Simulation summary

SevenNet-0 (machine-learned potential) predicts that trigonal Ir5NiCu4 (P3m1) has a G_Hill of 58.02 GPa, an isotropic Young's modulus in the Voigt–Reuss–Hill (VRH) scheme of 160.3 GPa, a C11 of 326.0 GPa, a C12 of 217.8 GPa, a C13 of 158.6 GPa and a C33 of 312.1 GPa.
DFT-PBEsol predicts that K2PdS2 (Immm) has a G_Hill of 19.12 GPa, an isotropic Young's modulus in the Voigt–Reuss–Hill (VRH) scheme of 48.99 GPa, an isotropic Poisson ratio (VRH) of 0.281, a longitudinal acoustic velocity (polycrystalline average) of 4.233 km/s and an aggregate shear-wave velocity VS of 2.337 km/s.
PET-OMat-S (machine-learned potential) gives trigonal CaCePd2As2 (P-3m1) a G_Hill of 31.07 GPa, an isotropic Young's modulus in the Voigt–Reuss–Hill (VRH) scheme of 82.31 GPa, a C11 of 161.5 GPa, a C12 of 90.82 GPa, a C13 of 44.85 GPa and a C33 of 83.81 GPa.
DFT (r2SCAN) predicts that Ga2BAs2Sb (P3m1) has a G_Hill of 49.19 GPa, an isotropic Young's modulus in the Voigt–Reuss–Hill (VRH) scheme of 121.3 GPa, a C11 of 140.3 GPa, a C12 of 45.98 GPa, a C13 of 29.15 GPa and a C33 of 194.9 GPa.
EAM (force field) predicts that rhombohedral Cu4Al3 (R3) has a G_Hill of 52.03 GPa, an isotropic Young's modulus in the Voigt–Reuss–Hill (VRH) scheme of 139.9 GPa, an isotropic Poisson ratio (VRH) of 0.344, a longitudinal acoustic velocity (polycrystalline average) of 5.947 km/s, an aggregate shear-wave velocity VS of 2.899 km/s and a Debye temperature from elastic constants of 414.1 K.
PET-OMAD-S (machine-learned potential) gives monoclinic nickel monosilicide (NiSi) (C2/m) a G_Hill of 82.35 GPa, an isotropic Young's modulus in the Voigt–Reuss–Hill (VRH) scheme of 214.6 GPa, an isotropic Poisson ratio (VRH) of 0.303, a longitudinal acoustic velocity (polycrystalline average) of 6.910 km/s, an aggregate shear-wave velocity VS of 3.675 km/s and a Debye temperature from elastic constants of 536.8 K. In experiments on NiSi (Pnma), the Young's modulus is 132 GPa (average in polycrystalline thin film) and the Debye temperature is 497 K (single crystal, calorimetric, T^3 term of the low-temperature specific heat).
PET-OMat-S+D3(BJ) (machine-learned potential) predicts that trigonal Hf3Zr2SSe9 (P3m1) has a G_Hill of 28.29 GPa, an isotropic Young's modulus in the Voigt–Reuss–Hill (VRH) scheme of 68.74 GPa, a C11 of 118.6 GPa, a C12 of 26.56 GPa, a C13 of 12.85 GPa and a C33 of 52.14 GPa.
PET-OMat-S (machine-learned potential) gives monoclinic Ti2ZrMoC4 (C2/m) a G_Hill of 171.8 GPa, an isotropic Young's modulus in the Voigt–Reuss–Hill (VRH) scheme of 421.6 GPa, an isotropic Poisson ratio (VRH) of 0.227, a longitudinal acoustic velocity (polycrystalline average) of 8.772 km/s, an aggregate shear-wave velocity VS of 5.212 km/s and a Debye temperature from elastic constants of 775.8 K.
MACE-MPA-0 (machine-learned potential) gives monoclinic NaBiPb2O6 (C2/m) a G_Hill of 25.24 GPa, an isotropic Young's modulus in the Voigt–Reuss–Hill (VRH) scheme of 65.42 GPa, an isotropic Poisson ratio (VRH) of 0.296, a longitudinal acoustic velocity (polycrystalline average) of 3.489 km/s, an aggregate shear-wave velocity VS of 1.878 km/s and a Debye temperature from elastic constants of 241.7 K.
PET-OMat-S (machine-learned potential) predicts that TiMnPtIn (F-43m) has a G_Hill of 46.86 GPa, an isotropic Young's modulus in the Voigt–Reuss–Hill (VRH) scheme of 125.8 GPa, a C11 of 162.5 GPa, a C12 of 117.5 GPa, a C44 of 76.17 GPa and an isotropic Poisson ratio (VRH) of 0.342.
DFT-PBEsol predicts that trigonal Sr2In6Sn (P-3m1) has a G_Hill of 18.22 GPa, an isotropic Young's modulus in the Voigt–Reuss–Hill (VRH) scheme of 47.73 GPa, a C11 of 67.42 GPa, a C12 of 30.11 GPa, a C13 of 28.94 GPa and a C33 of 66.56 GPa.
PET-OMat-S (machine-learned potential) gives trigonal FeCo9Ni2 (P3m1) a G_Hill of 84.98 GPa, an isotropic Young's modulus in the Voigt–Reuss–Hill (VRH) scheme of 215.3 GPa, a C11 of 285.7 GPa, a C12 of 114.0 GPa, a C13 of 68.56 GPa and a C33 of 312.5 GPa.
PET-OMat-S (machine-learned potential) predicts that PdNi2Sn (P4/mmm) has a G_Hill of 63.32 GPa, an isotropic Young's modulus in the Voigt–Reuss–Hill (VRH) scheme of 167.6 GPa, a C11 of 226.1 GPa, a C12 of 121.5 GPa, a C13 of 130.8 GPa and a C33 of 205.4 GPa.
MACE-MPA-0 (machine-learned potential) gives tetragonal TiNb4 (I4/m) a G_Hill of 19.26 GPa, an isotropic Young's modulus in the Voigt–Reuss–Hill (VRH) scheme of 55.28 GPa, a C11 of 185.4 GPa, a C12 of 139.1 GPa, a C13 of 108.0 GPa and a C33 of 194.7 GPa.
vdW-DF predicts that trigonal Li2SnBr6 (P-31m) has a G_Hill of 5.94 GPa, an isotropic Young's modulus in the Voigt–Reuss–Hill (VRH) scheme of 15.33 GPa, a C11 of 33.05 GPa, a C12 of 9.77 GPa and a C13 of 3.49 GPa.
PET-MAD-S 1.6 (machine-learned potential) predicts that monoclinic Cs6H4ClF (C2/m) has a G_Hill of 7.28 GPa, an isotropic Young's modulus in the Voigt–Reuss–Hill (VRH) scheme of 17.75 GPa, an isotropic Poisson ratio (VRH) of 0.219, a longitudinal acoustic velocity (polycrystalline average) of 2.376 km/s, an aggregate shear-wave velocity VS of 1.425 km/s and a Debye temperature from elastic constants of 146.3 K.